ordered In₀.₆Al₀.₄P₀.₂As₀.₈ (11-20) surface (space group R3m), 6.3 Å thin film | SCAN | VBM depth below vacuum 5.37 eV
ordered Hg₀.₂₅Mg₀.₇₅S₀.₇₅Se₀.₂₅ (11-20) surface (space group P3m1), 10.3 Å thin film | DFT-PBE | theoretical minimum direct energy gap 1.842 eV
Mn₃MgC (space group Pm-3m) | DFT (LDA) | magnetic moment per atom 1.02 μ_B/atom
ScGaMgO₄ (11-20) surface (space group R3m), 8.3 Å thin film | DFT-PBEsol | theoretical minimum direct energy gap 3.101 eV
GeSi₂N₄ (010) surface (space group P2₁/m), 7.4 Å thin film | optB88-vdW | VBM depth below vacuum 5.95 eV
ordered Hf₀.₅Ti₀.₅O₂ (space group I-4m2) | HSE03 | theoretical minimum direct energy gap 3.733 eV
Ta₂NbC₃ (space group P-3m1) | DFT-PBEsol | DOS near E_F (about ±0.2 eV) 0.319 states/eV per atom
ordered PbTe₀.₂₅Se₀.₇₅ (space group Pm-3m) | DFT-PBEsol | ΔE_mix vs. Fm-3m PbTe and Fm-3m PbSe 27.67 meV per atom
Li₂ZnGeO₄ (010) surface (space group C2/m), 5.8 Å thin film | DFT-PBEsol | mean nearest-neighbour (NN) spacing 1.874 Å | separation of the film's two opposite outermost atomic planes 4.871 Å | smallest interatomic separation 1.735 Å
Ga₆TeSe₂S₃, sheet | MACE-MPA-0 (machine-learned potential) (remark: doubtful: the cell and its end members may not have kept one structure) | enthalpy of mixing from the two-dimensional end members Ga₂SeS and Ga₂TeS of the same structure type -4.653 meV per atom
Na2BrF (space group P4/mmm), (110) surface, 11.2 Å film | PET-MAD-S 1.6 (machine-learned potential) | surface energy -0.07 J m-2
ilmenite-type LiTaO₃ | DFT-PBEsol | atomic volume 11.1 Å³ per atom [measured: LiTaO3 (R3c): volume = 10.56 Å³/atom (diffraction)]
ZnSiN₂ (11-20) surface (space group P3m1), 7.7 Å thin film | PBE0@PBE | theoretical bandgap 3.19 eV
ordered Al₀.₇₅Ga₀.₂₅N (space group P3m1) | DFT-r2SCAN (remark: doubtful: it includes the strain energy of another functional's geometry) | ΔH_f -1.35 eV per atom
FeOCl (space group Pmmn) | DFT (LDA) | magnetic moment per atom 1.31 μ_B/atom
ordered Hg₀.₅Zn₀.₅Te (11-20) surface (space group R3m), 11.1 Å thin film | WC | theoretical bandgap 0.90 eV